DFT results

tetragonal AlPd2Pt (P4/mmm) by PBEsol+DMFT => maximum PM-phase persistent d-shell moment 0.043 Bohr magnetons, max. d-shell μ_inst 0.734 Bohr magnetons, mass enhancement factor 1.042
monoclinic ordered Mg0.25Cd0.25Zn0.5S (Cm), under biaxial strain of +1.6% in the (001) plane by r2SCAN => static dielectric constant κ 8.3
monoclinic BeCsCl3 (C2/m) by PBEsol => Voigt–Reuss–Hill shear modulus 5.07 GPa, Hill Young's modulus E_H 13.18 GPa, ν (Hill average) 0.301, polycrystalline longitudinal sound velocity 2.461 km/s, v_t (polycrystal) 1.313 km/s, elastic Debye temperature θ_D 143.7 K
tetragonal MnCuGdGe2 (I-4m2) by HSE06 => DOS within ~0.2 eV of E_F 0.298 states/eV per atom, spin polarization around the Fermi energy -47.30 %, maximum spin magnetic moment on a single atom 7.150 Bohr magnetons
monoclinic CdLi2GeS3Se (Cm) by LC-ωPBE => computed direct gap E_g,dir 7.956 eV
cubic GaPtRhMn (F-43m), lattice parameters set to MnRhPtAl values by rSCAN => net magnetic moment μ 1.23 μB per atom
trigonal Mn2SrP2 (P-3m1) by MVS => DOS within ~0.2 eV of E_F 0.703 states/eV per atom, spin polarization around the Fermi energy -29.22 %, maximum spin magnetic moment on a single atom 2.801 Bohr magnetons
orthorhombic MnSr2O3 (Immm), uniaxial [010] strain of -0.5% by PBEsol+DMFT => maximum PM-phase persistent d-shell moment 4.579 Bohr magnetons, max. d-shell μ_inst 4.623 Bohr magnetons
hexagonal MoZr2Ta2P5 (P-6m2) by AM05 => mean atomic volume 16.1 Å³/atom
rhombohedral ordered Mg0.4Hg0.2Zn0.4Se (R3m), uniaxial [11-20] strain of +2% by r2SCAN => computed direct gap E_g,dir 0.970 eV
trigonal Zn2MgO3 (P3m1), 15 GPa by r2SCAN => computed electronic band gap 1.94 eV; vs expt.: Zn2MgO3 (alloy, P63mc): band gap 3.99 eV (film, optical transmission)
monoclinic Pt2Co3Fe (P2/m) by optB86b-vdW => net magnetic moment μ 1.39 μB per atom
trigonal MoZrSe3Te (P3m1), under biaxial strain of +0.5% in the (0001) plane by rVV10 => DOS within ~0.2 eV of E_F 0.438 states/eV per atom, E_strain 0.401 meV per atom, mean in-plane stress σ_∥ (positive = tensile) 0.545 GPa
trigonal Sn7Ge3PbSi (P3m1) by PBEsol => v_t (polycrystal) 2.064 km/s, elastic Debye temperature θ_D 218.1 K
tetragonal CuPt2W (P4/mmm) by LDA => mean atomic volume 13.8 Å³/atom
tetragonal ordered AlP0.4As0.6 (I-4m2), +2% biaxial strain parallel to (110), zero out-of-plane strain by r2SCAN (remark: without LO-TO splitting) => highest Γ-point phonon frequency 434 1/cm